1. Cd2Re2O7 in Fd-3m: r2SCANh calculated band gap 0.00 eV; vs lab value: band gap 0 eV (pyrochlore, a metal, no gap)
2. KAg<sub>2</sub>SbS<sub>3</sub> in #2: MS2 a-axis lattice constant 6.726 Å, length of lattice vector b 9.423 Å, cell parameter along the c axis 10.948 Å, interaxial angle alpha 91.10 degrees, ∠(a, c) 93.21 degrees, unit-cell parameter γ 90.64 degrees
3. B2 HfRh: DFT-LDA a-axis lattice constant 3.204 Å; vs lab value: a = 3.227 Å (CsCl type, X-ray diffraction)
4. austenitic Ni<sub>2</sub>MnGa: r2SCAN meta-GGA ΔE<sub>f</sub> -0.38 eV atom⁻¹; vs lab value: formation enthalpy -119 kJ/mol (give or take 0.04, by high-temperature direct reaction calorimetry)
5. perovskite RbMnF<sub>3</sub>: DFT (PBEsol) a-axis lattice constant 4.207 Å; vs lab value: a = 4.25 Å
6. Na<sub>3</sub>WO<sub>4</sub>Cl in #129: optB88-vdW a-axis lattice constant 7.498 Å, cell parameter along the c axis 5.322 Å; vs lab value: a = 7.518, c = 5.36 Å (293 K, diffraction)
7. ScSI in #59: DFT (PBEsol) ΔE<sub>f</sub> -1.67 eV atom⁻¹
8. bixbyite Lu<sub>2</sub>O<sub>3</sub>: vdW-DF-cx ΔE<sub>f</sub> -3.67 eV atom⁻¹; vs lab value: formation enthalpy -1877 kJ/mol (powder, 298.15 K, assessed combustion calorimetry)
9. Cu<sub>3</sub>CdTi<sub>4</sub>O<sub>12</sub> in #204: PBE+D3 calculated E<sub>g</sub> (direct) 0.59 eV
10. grossular (Ca<sub>3</sub>Al<sub>2</sub>Si<sub>3</sub>O<sub>12</sub>): B3LYP bulk modulus 162 GPa; vs lab value: bulk modulus 167.4 GPa (single crystal, single-crystal X-ray diffraction to 7.5 GPa)
11. Ba3Er2P4S16 in Pbcn: PBE0 a-axis lattice constant 19.294 Å, length of lattice vector b 10.359 Å, cell parameter along the c axis 12.674 Å; vs lab value: a = 19.078, b = 10.241, c = 12.568 Å (293 K, diffraction, on the paper's own axes)
12. A15 V<sub>3</sub>Sn: MACE-MPA-0 (a learned potential that was trained on PBE), at its own relaxed structure and not DFT's volume per atom 15.3 Å³/atom; vs lab value: volume 15.44 Å³/atom (diffraction)
13. ilmenite NiTiO<sub>3</sub> in #148: RPBE ε<sub>∞</sub> 7.78
14. full-Heusler Ru<sub>2</sub>TiSi: r2SCAN+rVV10 a-axis lattice constant 5.947 Å; vs lab value: a = 5.96 Å (L2_1, powder, XRD Rietveld refinement)
15. zinc blende CuCl: optB86b-vdW volume per atom 19.3 Å³/atom; vs lab value: volume 19.90 Å³/atom (diffraction)
16. B1 GdAs: HSEsol spin moment of gadolinium 7.04 μ_B
17. HgCr<sub>2</sub>Se<sub>4</sub> in #227: r2SCANh a-axis lattice constant 10.815 Å; vs lab value: a = 10.753 Å (cubic)
18. CaAlSiN<sub>3</sub> in #9: HSE06 hybrid DFT a-axis lattice constant 9.848 Å, length of lattice vector b 5.646 Å, cell parameter along the c axis 5.033 Å, ∠(a, c) 90.11 degrees
19. sulvanite Cu3NbSe4 in P-43m: r2SCAN meta-GGA a-axis lattice constant 5.659 Å; vs lab value: a = 5.638 Å (X-ray diffraction)
20. α-Na<sub>2</sub>IrO<sub>3</sub>: r2SCAN+D3 a-axis lattice constant 5.450 Å, length of lattice vector b 9.417 Å, cell parameter along the c axis 5.500 Å, ∠(a, c) 109.65 degrees; vs lab value: a = 5.427, b = 9.395, c = 5.614 Å (monoclinic honeycomb, single crystal, x-ray diffraction, on the paper's own axes)
21. Ti4Ni2O in Fd-3m: DFT (PBE) ΔE<sub>f</sub> -1.07 eV atom⁻¹
22. Fe<sub>2</sub>Mo<sub>3</sub>O<sub>8</sub> in #186, on the r2SCAN+U structure: r2SCAN0 calculated E<sub>g</sub> (direct) 2.91 eV; vs lab value: band gap 1.08 eV (300 K, ellipsometry)
23. Heusler Ru<sub>2</sub>MnGe: PBE+D3 spin moment of manganese 2.96 μ_B; vs lab value: ordered moment 3.8 μB (for Mn, neutron diffraction)
24. monoclinic InNbO<sub>4</sub>: BEEF-vdW isotropic modulus of rigidity 57.8 GPa, Young's modulus (isotropic average) 154 GPa, aggregate Poisson's ratio 0.334, elastic stiffness constant C<sub>11</sub> 233 GPa, elastic stiffness constant C<sub>12</sub> 123 GPa, elastic stiffness constant C<sub>13</sub> 129 GPa